| formula | space group | system | method | remark | result | experiment |
|---|---|---|---|---|---|---|
| Ge$_{2}$BiInTe$_{5}$ | No. 156 | $\mathrm{Pb_{In}}$ center, 1-in-4 replacement | r2SCAN+rVV10 | - | density of states within about 0.4 eV of the Fermi level 0.229 states/eV per atom | - |
| ordered InP$_{0.8}$Sb$_{0.2}$ | No. 8 | $\mathrm{Sb_{i}}^{0}$ center, periodic cell with 30 atoms | r2SCAN meta-GGA | - | calculated widest gap near the Fermi level 0.527 eV; calculated gap between filled and empty levels 0.000 eV | - |
| trirutile-type nickel tantalate | - | $\mathrm{Ag_{Ni}}$ center, 1-in-4 replacement | r2SCAN0 | doubtful: the moment doesn't fit the electron count, so bands are partly filled on this k-mesh | calculated widest gap near the Fermi level 3.072 eV; calculated gap between filled and empty levels 0.000 eV; net spin moment of the cell 6 μB; largest spin moment on one atom 1.798 μB | - |
| Mg$_{2}$Zn$_{4}$S$_{5}$Se | No. 8 | $\mathrm{Va_{S}}^{0}$ center (site 1 of 5), 36-atom cell, μ$_{i}$ = μ$_{i}$(pure element) | r2SCAN+D3(BJ) | - | formation energy 4.45 eV | - |
| Pd$_{9}$Ni$_{2}$Au | No. 123 | $\mathrm{Pd_{Au}}^{0}$ center, 48-atom cell, μ$_{i}$ = μ$_{i}$(pure element) | MACE-MPA-0 (machine-learned potential) | - | formation energy 0.13 eV | - |
| ordered BaCd$_{0.5}$Zn$_{0.5}$OS(11$\bar{2}$0) surface | No. 156 | film thickness 6.1 Å | r2SCAN+rVV10 | - | ionization potential 4.70 eV | - |
| CaZr$_{4}$Zn$_{5}$(110) surface | No. 123 | film thickness 9.5 Å | HSE06 hybrid DFT | doubtful: it includes the strain energy of another functional's geometry | surface energy 1.47 J/m2 | - |
| Mn$_{3}$Cr$_{8}$Si$_{5}$ | No. 221 | - | MACE-MPA-0 (machine-learned potential) | - | volume 11.3 Å³/atom | - |
| InSbTe2 | R3m | (11-20) surface, 4.3 Å film | HSE06 hybrid DFT | - | electron affinity 3.49 eV | - |
| Sc$_{2}$BiSe(10$\bar{1}$0) surface | No. 166 | film thickness 6.9 Å | r2SCAN+D3(BJ) | doubtful: it includes the strain energy of another functional's geometry | surface energy 0.93 J/m2 | - |
| Cs3KTa3BiO12 | R-3m | - | GGA-PBEsol | - | calculated band gap 0.00 eV | - |
| molybdenum diphosphide (MoP$_{2}$) | No. 36 | (100) surface, film thickness 4.7 Å | HISS | - | work function 4.34 eV | - |
| LaCoO3 | Pnma | (001) surface, 8.1 Å film | HSE06 hybrid DFT | doubtful | calculated band gap 1.26 eV | bulk LaCoO3 (rhombohedral distorted perovskite, R-3c): band gap 0.6 eV |
| La$_{3}$Ir$_{2}$ | No. 148 | - | GGA-PBEsol | - | density of states within about 0.4 eV of the Fermi level 0.786 states/eV per atom | - |
| ZrNiCuAl | P-6m2 | (11-20) surface, 4.1 Å film | optPBE-vdW | doubtful: it includes the strain energy of another functional's geometry | surface energy 1.81 J/m2 | - |
| Ba3Sc2Bi4 | C2/m | neutral Sc-on-Bi antisite (3-fold site), 27-atom cell, from the pure elements | r2SCAN meta-GGA | - | formation energy 3.81 eV | - |
| δ-Pd$_{2}$Al$_{3}$(10$\bar{1}$0) surface | No. 164 | film thickness 7.3 Å | PET-OMat-S (machine-learned potential) | - | surface energy 1.65 J/m2 | - |
| TaNbMoCr | No. 216 | $\mathrm{W_{Mo}}$ center, 1-in-8 replacement | r2SCAN meta-GGA | - | lattice constant a 6.314 Å; mean distance from the doped site to its 8 nearest neighbours 2.742 Å; change in volume per atom 0.104 % | - |
| Sc$_{3}$IrGa$_{5}$ | No. 189 | - | GGA-PBEsol | - | formation energy -0.77 eV/atom | - |
| CoAu$_{2}$In$_{2}$ | No. 156 | $\mathrm{Li_{Au}}$ center (11-fold site), 1-in-12 replacement | HSEsol | - | density of states within about 0.4 eV of the Fermi level 0.249 states/eV per atom; largest spin moment on one atom 2.040 μB | - |
| La$_{10}$In$_{3}$Sb$_{3}$ | No. 189 | $\mathrm{In_{i}}^{0}$ center, periodic cell with 32 atoms | HSE06 hybrid DFT | - | density of states within about 0.4 eV of the Fermi level 0.763 states/eV per atom | - |
| hcp silver | - | - | r2SCAN+D3(BJ) | - | density of states within about 0.2 eV of the Fermi level 0.271 states/eV per atom; mean Fermi velocity 13.94 10⁵ m/s | - |
| Ta$_{2}$W$_{3}$C$_{5}$ | No. 8 | $\mathrm{Mo_{W}}$ center (site 2 of 2), 1-in-9 replacement | MN15-L | - | density of states within about 0.4 eV of the Fermi level 0.472 states/eV per atom | - |
| Co$_{7}$Cu$_{3}$ | No. 156 | $\mathrm{Ni_{Co}}$ center (site 7 of 7), 3.57% Ni doping | GGA-PBEsol | - | density of states within about 0.4 eV of the Fermi level 0.824 states/eV per atom; spin polarisation near the Fermi level -49.32 %; net spin moment of the cell 43.15 μB; largest spin moment on one atom 1.661 μB | - |